PBEsol run on Ge₄Si₃C in P3m1 (remark: doubtful: it includes the strain energy of another functional's geometry) finished: formation energy = 0.3 eV/atom
EAM (force field) run on CoNi2Fe in I-4m2 finished: elastic constant C44 = 113.3 GPa, Poisson's ratio (Hill average) = 0.326, longitudinal speed of sound in a polycrystal = 5.316 km/s, transverse speed of sound in a polycrystal = 2.701 km/s, elastic Debye temperature = 403.5 K
LDA run on NiCo2SiGe in P3m1, +6.75% shear strain between [11-20] and [0001] finished: density of states within about 0.2 eV of the Fermi level = 0.743 states/eV per atom
PBE run on RbKMnAs₂ in Cmcm finished: net magnetic moment = 0.0 μB/atom
HSE06 run on GdGaO₃ in C2/m finished: net magnetic moment = 1.4 μB/atom
PBEsol run on W₂Mo₃N₅ in P6̄m2, +0.8% (0001) biaxial strain finished: lattice constant a = 2.868 Å, lattice constant c = 14.19 Å, density = 11.92 g/cm³, mean distance to the nearest neighbour = 2.165 Å, shortest distance from N to its first shell of neighbours = 2.150 Å, longest distance from N to its first shell of neighbours = 2.218 Å
PET-OMat-S (machine-learned potential) run on Cs2YAsSe in P-6m2 (remark: doubtful: it relaxed to a cell whose proportions differ from the given one's by over 8%) finished: elastic constant C11 = 31.88 GPa, elastic constant C12 = 29.87 GPa, elastic constant C13 = 1.10 GPa, elastic constant C33 = 22.06 GPa, elastic constant C44 = -0.80 GPa
GLLB-SC run on BaMgF₂Br₂ in Cm finished: mean electron effective mass = 0.85 m_e
HSE06@PBE run on TlI, two-dimensional structure finished: calculated smallest direct gap = 3.324 eV
AM05 run on TaMo₂ in I4/mmm, with the lattice vectors of WMo₂ finished: density of states within about 0.2 eV of the Fermi level = 0.411 states/eV per atom
r²SCAN run on In₂AlAs₃ in I4̄m2 finished: elastic constant C33 = 91.65 GPa, elastic constant C44 = 43.34 GPa, Poisson's ratio (Hill average) = 0.277, Vickers hardness (empirical estimate) = 5.048 GPa, longitudinal speed of sound in a polycrystal = 4.640 km/s, transverse speed of sound in a polycrystal = 2.576 km/s
rigid-ion Morse (force field) run on Mg₃ZnO₄ in R3m, +1% (0001) biaxial strain finished: energy relative to the unstrained cell = 2.161 meV/atom, mean in-plane stress, positive in tension = 3.590 GPa
PBE run on HfZrTi₂Si₈ in Cm, under an applied pressure of 2 GPa finished: lattice constant a = 7.205 Å, lattice constant b = 7.215 Å, lattice constant c = 7.268 Å, density = 5.355 g/cm³, mean distance to the nearest neighbour = 2.528 Å, shortest distance from Zr to its first shell of neighbours = 2.674 Å
LDA run on NiSe in F4̄3m finished: bulk modulus = 115 GPa
PBE+D3(BJ) run on Nb₂WMoS₈ in P3m1, +2% (0001) biaxial strain finished: energy relative to the unstrained cell = 10.84 meV/atom, mean in-plane stress, positive in tension = 4.957 GPa
PBE+D3(BJ) run on trigonal Te, +0.75% (112̄0) biaxial strain finished: volume = 32 Å³/atom; vs expt.: unstrained Te (P3121): volume = 33.94 Å³/atom (diffraction)
PBE0 run on sodalite-type MgO, -3% (001) biaxial strain finished: calculated band gap = 5.1 eV; vs expt.: unstrained MgO (rock-salt, Fm-3m): band gap = 7.8 eV (approximate)
PBEsol run on Ga₄Al₂N₃P₃ in Cm, -4.5% (100) biaxial strain finished: density of states within about 0.4 eV of the Fermi level = 0.046 states/eV per atom, energy relative to the unstrained cell = 39.97 meV/atom, mean in-plane stress, positive in tension = -9.386 GPa
PBEsol run on K₃W₄O₁₂ in Im3̄m, under an applied pressure of 12 GPa finished: lattice constant a = 7.650 Å, density = 7.748 g/cm³, mean distance to the nearest neighbour = 2.036 Å, shortest distance from O to its first shell of neighbours = 1.913 Å, longest distance from O to its first shell of neighbours = 1.913 Å, change in volume = -4.637 %
r²SCAN run on trirutile Li₂CrF₆ finished: net magnetic moment = 0.2 μB/atom
rev-vdW-DF2 run on PtTe in R-3m, +0.5% biaxial strain in the (0001) plane finished: strain normal to the (0001) plane = -0.666 %
EAM (force field) run on TiMo in Cmmm, uniaxially strained by +1% along [010], zero transverse strain (remark: doubtful: it relaxed to a cell whose proportions differ from the given one's by over 8%) finished: lowest optical phonon at the zone centre (negative if imaginary) = 108.8 cm⁻¹
PBEsol run on HfZrTiO₆ in P3m1 finished: hole mass (harmonic mean over directions) = 0.707 m_e
PBEsol run on YLuTa₂O₈ in P2 finished: volume = 12 Å³/atom